Simulation summary

At the LDA level, orthorhombic MgSiN2 (Pna21) shows a bulk modulus of 188 GPa. As measured, MgSiN2 (Pna21) has a bulk modulus of 184 GPa (powder).
According to r2SCAN, PdLaSb (P63mc) has a bulk modulus of 83 GPa.
At the r2SCAN+rVV10 level, GaSrSbO (P63mc) shows a bulk modulus of 56 GPa.
At the r2SCAN+U level, FeGaCrO4 (P4122) shows a bulk modulus of 205 GPa.
At the r2SCAN+rVV10 level, Pa3InO8 (R-3m) shows a bulk modulus of 108 GPa.
According to r2SCAN+rVV10, V2SnBr6 (P312) has a bulk modulus of 22 GPa.
According to r2SCAN, B5O3N3 (P-62m) has a bulk modulus of 93 GPa.
According to r2SCAN, BiAgNb6 (P4/nmm) has a bulk modulus of 88 GPa.
According to r2SCAN, Pd8TaTi2Hf3 (P4/mmm) has a bulk modulus of 169 GPa.
According to r2SCAN, Al7ScO12 (R-3) has a bulk modulus of 245 GPa.
According to r2SCAN, CoNi2Si6 (Immm) has a bulk modulus of 184 GPa.
At the r2SCAN+rVV10 level, CuDy2RbS4 (Cmcm) shows a bulk modulus of 63 GPa.
According to r2SCAN, Mn6Ge (C2/m) has a bulk modulus of 67 GPa.
According to r2SCAN+rVV10, PtHgS2 (P21/c) has a bulk modulus of 61 GPa.
At the r2SCAN+rVV10 level, Cs2Ge2Se5 (I-42m) shows a bulk modulus of 14 GPa.
According to r2SCAN+rVV10, rock-salt CrN has a bulk modulus of 274 GPa. In the lab, it shows a bulk modulus of 257 GPa (powder, 300 K, synchrotron X-ray diffraction in a large-volume press).